Simulation summary

K5Te3 [I4/m] was studied in r2SCAN+rVV10, where its volume equals 37 Å^3/atom. Measurements on K5Te3 (I4/m) find a volume of 37.56 Å³/atom (diffraction).
orthorhombic Ba₅IrCdPb [Fmmm, no. 69] was studied in r2SCAN, where its volume equals 40 Å^3/atom.
Sr4Co2Fe2O11 [Immm] was studied in r2SCAN, where its volume equals 12 Å^3/atom.
cubic CaMg₃Te₄ [P4̄3m, no. 215] was studied in r2SCAN, where its volume equals 36 Å^3/atom.